First-principles data

According to rev-vdW-DF2, Bi2Ge3Se6 (space group R-3m, #166) has a volume of 25.5 Å³ per atom.

At the r²SCAN level, Mn3C2 (space group R-3c, #167) shows a volume of 9.5 Å³ per atom.

According to r²SCAN, CoZn (space group P4/mmm, #123) has a formation energy from the elements of 0.01 eV/atom.

At the PBEsol+DMFT at 600 K with a fixed double counting, paramagnetic level, Cr3GeN (space group P-421m, #113) shows a DMFT spectral gap in the paramagnetic state of 0.0 eV, an effective mass enhancement from dynamical mean-field theory of 2.83, a linear specific-heat coefficient γ (DMFT, per f.u.) of 47.6 mJ/(mol K²), a largest equal-time local moment along one axis in DMFT of 2.52 μ_B and a maximum persistent local moment μ_loc (one Cartesian component, paramagnetic DMFT) of 1.50 μ_B.

At the r²SCAN level, Sr2Nb5O9 (space group P4/mmm) shows a formation energy from the elements of -2.80 eV/atom.

According to r²SCAN+rVV10, CeHfF7 (space group P21) has a mass per unit volume of 5.05 g cm⁻³, a decomposition energy (negative if stable) of 58 meV/atom and a cohesive energy of 6.12 eV/atom.

At the HSE level, K2NiF4-type potassium tetrafluorocobaltate(II) (space group I4/mmm, #139) shows a volume of 15.7 Å³ per atom.

As measured, K2NaAlF6 (Fm-3m) has a volume of 13.36 Å³/atom (diffraction). At the AFQMC on the volume (with the RPA's size correction and r²SCAN's curve) level, elpasolite dipotassium sodium hexafluoroaluminate shows an AFQMC bulk modulus of 59 GPa and a V_AFQMC of 13.15 Å³ per atom.